Computed values

Task: estimate the LDA (VWN) result for AsSb [P63/mmc].
Answer: calculated band gap Eg 0.00 eV
Experimentally, AsSb (R3m) has a band gap of 0 eV (metallic, no gap).

Q: What does r²SCAN give for V2MoSe6 [P1] (P1 order)?
A: The calculated band gap Eg is 0.00 eV.

Task: estimate the SCAN+rVV10 result for ordered GaSe₀.₂₅S₀.₇₅ [P1].
Answer: calculated band gap Eg 1.80 eV

Q: What does sX-LDA give for Au₂GeSe₃ [Cc]?
A: The calculated band gap Eg is 1.37 eV.

Q: What does HSE06 give for Ni2RhAl4 [R-3m]?
A: The calculated band gap Eg is 0.00 eV.

Task: estimate the HSE06 result for Hf3PO [Cmcm].
Answer: calculated band gap Eg 0.00 eV

Task: estimate the PBE0 result for AgCu2PS4 [I-42m].
Answer: calculated band gap Eg 3.35 eV

Q: What does HSE06 give for ordered Pd₃Te₀.₅Se₃.₅ [Cm]?
A: The calculated band gap Eg is 0.00 eV.

Task: estimate the WC result for CoPtPd2 [Pmmm].
Answer: calculated band gap Eg 0.00 eV

Q: What does optB88-vdW give for Co₅Cr [P4/mmm]?
A: The calculated band gap Eg is 0.00 eV.

Q: What does HSE06 give for NaO [Cmce]?
A: The calculated band gap Eg is 4.38 eV.

Q: What does PBEsol+DMFT give for Ni₆PdGe₄ [P3m1]?
A: The calculated band gap Eg is 0.00 eV.

Task: estimate the HSE06 result for SnAg₂Rb₂Se₄ [C222].
Answer: calculated band gap Eg 1.85 eV

Task: estimate the MS2 result for 1:2 ordered perovskite Ta₂MgBa₃O₉ (at 3 GPa).
Answer: calculated band gap Eg 3.63 eV

Q: What does r²SCAN give for ZnFe₈ [I4/mmm]?
A: The calculated band gap Eg is 0.00 eV.

Task: estimate the HSE06 result for Cd3Al2O6 [R3m] (on the lattice of Mg3Al2O6).
Answer: calculated band gap Eg 1.92 eV